With HSE06@PBE, we obtain for Rb2SnCl6 [Fm-3m] a calculated lowest direct band-gap energy E<sub>dir</sub> of 3.713 eV. Experiment gives it an optical gap of 4.42 eV (powder, diffuse reflectance).
With DFT-PBEsol, we obtain for ordered SrZr<sub>0.5</sub>Ti<sub>0.5</sub>O<sub>3</sub> [P4/mcc] a mean atomic volume of 13 Å3/atom.
Calculations on Zr<sub>3</sub>N [R-3c] ((0001) plane strained biaxially by -2.25%) with PET-OMAD-S (machine-learned potential) yield a mean atomic volume of 17 Å3/atom.
With DFT-PBEsol, we obtain for Y2Sc3N5 [R-3m] (-3% uniaxial strain along [0001]) a strain energy E<sub>s</sub> of 12.49 meV atom⁻¹ and a uniaxial tensile stress (negative in compression) of -10.42 GPa.
With rev-vdW-DF2, we obtain for CoAuSn<sub>4</sub> [C2/m] an average distance from the Sn site to its first coordination shell of 2.982 angstrom.
Calculations on TiSi<sub>2</sub>O<sub>6</sub> [C2] ((001) plane strained biaxially by -2%) with DFT-PBE yield a hole effective mass (harmonic mean over directions) of 2.644 m0, a strain energy E<sub>s</sub> of 2.826 meV atom⁻¹ and a mean in-plane normal stress in the tension-positive convention of -1.300 GPa.
With GFN1-xTB (tight binding), we obtain for WZ GaAs (remark: without LO-TO splitting) an ω<sub>max</sub>(Γ) of 216 cm⁻¹. In experiments on GaAs (P63mc), the highest zone-centre phonon is 267 cm⁻¹ (nanostructure, Raman scattering at room temperature).
With PW91, we obtain for TiSiC<sub>2</sub> [P6<sub>3</sub>mc] an electron effective mass m* of 0.36 m0.
With DFT-PBE, we obtain for TiTaSi<sub>2</sub> [R-3m] a mean atomic volume of 17 Å3/atom.
With GFN1-xTB (tight binding), we obtain for Si6C [R3m] (-0.75% uniaxial strain along [11-20]) a calculated E<sub>gap</sub> of 0.0 eV.
Calculations on HfVS<sub>4</sub> [R-3m] with DFT-PBE yield a mean atomic volume of 18 Å3/atom.
Calculations on hcp K [P63/mmc] with DFT-r2SCAN yield a mean atomic volume of 77 Å3/atom. Experiment gives K (Im-3m) a volume of 75.62 Å³/atom (diffraction).
With DFT (LDA), we obtain for layered LiCoO2 [R-3m] an elastic stiffness coefficient c<sub>33</sub> of 239.4 GPa, an elastic stiffness coefficient c<sub>44</sub> of 67.37 GPa, an isotropic Poisson ratio (VRH) of 0.263, a longitudinal acoustic velocity (polycrystalline average) of 7.524 km s⁻¹, a polycrystalline shear wave velocity of 4.267 km s⁻¹ and a Debye temperature from elastic wave velocities of 718.9 K. Measurements on LiCoO2 (R-3m) find a Poisson's ratio of 0.24 (pulse-echo ultrasound), a longitudinal speed of sound of 6.96 km/s (roughly, at 95% of full density, by pulse-echo ultrasound, on a textured polycrystal) and a transverse speed of sound of 4.09 km/s (roughly, at 95% of full density, by pulse-echo ultrasound, on a textured polycrystal).
Calculations on GaP with GFN1-xTB (tight binding) yield an arithmetic mean of the Voigt and Reuss shear moduli of 39.10 GPa, a polycrystalline Young's modulus (Hill) of 98.60 GPa, an elastic stiffness coefficient c<sub>11</sub> of 105.3 GPa, an elastic stiffness coefficient c<sub>12</sub> of 50.37 GPa, an elastic stiffness coefficient c<sub>44</sub> of 49.54 GPa and an isotropic Poisson ratio (VRH) of 0.261. Experimentally, GaP (F-43m) has a shear modulus of 56.5 GPa, a Young's modulus of 140 GPa, a C11 of 141.2 GPa (zincblende, single crystal, 300 K, n-type, 1-8e16 cm-3), a C12 of 62.5 GPa (cubic, single crystal), a C44 of 70.28 GPa (single crystal, 300 K) and a Poisson's ratio of 0.31 (single crystal).
Calculations on SnZnO<sub>2</sub> [Cm] with SevenNet-0+D3(BJ) (machine-learned potential) (remark: without LO-TO splitting) yield an ω<sub>max</sub>(Γ) of 536 cm⁻¹.
With PET-OMat-S+D3(BJ) (machine-learned potential), we obtain for SnPtS<sub>4</sub> [P2/m] (remark: without LO-TO splitting) an ω<sub>max</sub>(Γ) of 336 cm⁻¹.